Computed values

In experiments on Ba4Ru3O10 (Cmce), a = 5.782, b = 13.279, c = 13.088 Å (300 K, neutron powder diffraction, on the paper's own axes). At the revPBE level, Ba4Ru3O10 [#64] shows a cell length a of 5.858 angstrom, a unit-cell edge length b of 13.395 angstrom and a c-axis length of 13.386 angstrom.
According to HSE06+D3, cubic iron disulfide has a net magnetic moment μ of 0.00 μB/atom.
Experimentally, Ca(OH)2 (P-3m1) has a C33 of 32.6 GPa (portlandite), a C44 of 12 GPa (portlandite, single crystal, Brillouin spectroscopy) and a C66 of 35 GPa (portlandite, single crystal, Brillouin spectroscopy). At the B3LYP level, calcium hydroxide [#164] shows an elastic stiffness c33 of 20.6 GPa, an elastic stiffness c44 of 6.7 GPa and an elastic stiffness c66 of 34.9 GPa.
As measured, FeAl (Pm-3m) has a Young's modulus of 260 GPa. According to vdW-DF3-opt2, B2 iron monoaluminide has an aggregate shear modulus of 104 GPa, an effective isotropic Young modulus Y of 263 GPa, a ν (polycrystalline) of 0.263, an elastic stiffness c11 of 270 GPa, an elastic stiffness c12 of 142 GPa and an elastic stiffness c13 of 142 GPa.
Experiment gives YGa (Cmcm) a volume of 23.79 Å³/atom (diffraction). At the r2SCAN0 level, YGa [#63] shows a volume per atom of 23.9 Å^3/atom.
As measured, CrTe2 (P-3m1) has a saturation moment per atom of 0.7 μB (magnetisation). At the PBE0 level, 1T-chromium ditelluride (remark: in its own antiferromagnetic order) shows a net magnetic moment μ of 0.00 μB/atom.
As measured, CdO (Fm-3m) has a formation enthalpy of -258.2 kJ/mol (monteponite). At the vdW-DF2 level, monteponite (cadmium oxide) shows a ΔEf of -1.20 eV atom⁻¹.
When BAs (F-43m) is measured, a = 4.777 Å (cubic, 298 K). According to PBEsol, cubic BAs [F-43m] has a cell length a of 4.768 angstrom.
Experiment gives Ni3Sn4 (C2/m) a formation enthalpy of -168 kJ/mol (298 K). At the r2SCAN+rVV10 level, Ni3Sn4 [C2/m] shows a ΔEf of -0.21 eV atom⁻¹.
At the PBE level, Na2W2O7 [Cmce] shows a calculated VBM–CBM gap of 3.89 eV.
At the optB86b-vdW level, cubic Laves phase GdAl2 shows a ΔEf of -0.55 eV atom⁻¹.
In experiments on EuOs4Sb12 (Im-3), a = 9.319 Å (filled skutterudite). According to HSE06+D3, skutterudite EuOs4Sb12 has a cell length a of 9.185 angstrom.
Experiment gives ThN (Fm-3m) a = 5.159 Å (NaCl type, 298 K, melted, up to 1.2% oxygen impurity, Debye-Scherrer X-ray diffraction). According to optB86b-vdW, rock-salt thorium mononitride has a cell length a of 5.155 angstrom.
According to PBE0, C12A7 [#82] has a volume per atom of 14.6 Å^3/atom.
In the lab, YRh (Pm-3m) shows a formation enthalpy of -152 kJ/mol. At the SCAN level, CsCl-type YRh shows a ΔEf of -0.93 eV atom⁻¹.
In the lab, CeSn3 (Pm-3m) shows a = 4.71 Å (L1_2). According to BLYP, CeSn3 [#221] has a cell length a of 4.873 angstrom.